Rb2PbTa2O7 (I4/mmm) by r²SCAN -> bulk modulus B 98 GPa
cobalt monoboride (Cmcm) by r²SCAN -> ρ 7.60 g/cm3, E_compound − E_competing phases 20 meV atom⁻¹, cohesion energy 5.73 eV/atom, N(EF) 0.31 per eV per atom; vs measured: CoB (Pnma): density = 7.29 g/cm³
BeCO3 (P3121) by PBE -> average volume per atom 9 A^3/atom
Na3BS3 (R32) by PBE -> ρ 1.87 g/cm3, cohesion energy 3.60 eV/atom
lithium niobite (P-6m2) by r²SCAN -> ρ 5.59 g/cm3, cohesion energy 5.98 eV/atom
Na2MnGeO4 (Pc), element: Na by r2SCAN+U -> average Na binding energy 2.72 eV/atom, mean deinsertion voltage from the starting composition to the Na-free host 2.72 V, volume expansion on Na insertion, relative to the empty host 78.9 %, energy above competing phases after complete Na removal 85 meV atom⁻¹, energy above hull (E_hull) of the Na-free host framework 85 meV atom⁻¹
lanthanum oxytelluride (P-3m1) by PBE -> average volume per atom 23 A^3/atom; vs measured: La2O2Te (I4/mmm): volume = 22.26 Å³/atom (diffraction)
Mg3Nb6O11 (P-3m1) by PBE -> bulk modulus B 182 GPa
HgP2N4 (I-4) by r²SCAN -> net spin moment 0.0 Bohr magnetons per atom
Ba3NbN3 (P6_3/m) by r²SCAN -> net spin moment 0.0 Bohr magnetons per atom
Li4Cr3MoO8 (C2) by HSE06 -> ρ 4.73 g/cm3, E_compound − E_competing phases 28 meV atom⁻¹
lithium tetrahydroborate (Cmc2_1) by r²SCAN -> electronic part of the relative permittivity at the r²SCAN level 2.45
LaVF7 (Pmmn) by r2SCAN+rVV10 -> formation energy -3.7 eV/atom
SrCd2I6 (P-3m1) by r²SCAN -> calculated bandgap energy 3.0 eV
MgIn2Te4 (I-42m) by HSE06 -> calculated minimum direct energy gap 1.52 eV
Na3MnCr3O8 (R-3m) by r2SCAN+U -> ρ 4.21 g/cm3, E_compound − E_competing phases -6 meV atom⁻¹